DFT-PBEsol predicts that Cu3PS4 (Pmn21) has a V/N of 17 Å³ per atom. Experiment gives Cu3PS4 (Pmn21) a volume of 17.52 Å³/atom (diffraction).
OFR2 gives Mo2Ti2CN3 (Imm2, no. 44) a density of electronic states g(E) within roughly 0.2 eV on either side of the Fermi level of 0.582 states/eV per atom.
DFT-r2SCAN predicts that HfZrCoNi (Amm2) (-1% biaxial strain in the (001) plane) has an a-axis length of 4.018 angstrom, a lattice constant b of 3.183 angstrom, a c of 9.930 angstrom, a calculated density of 10.13 g cm⁻³, an average nearest-neighbour interatomic distance of 2.620 angstrom and a minimum first-shell distance around Zr of 2.616 angstrom.
HSE12s gives SnGe3C2 (Cm) a density of electronic states g(E) within roughly 0.2 eV on either side of the Fermi level of 0.260 states/eV per atom.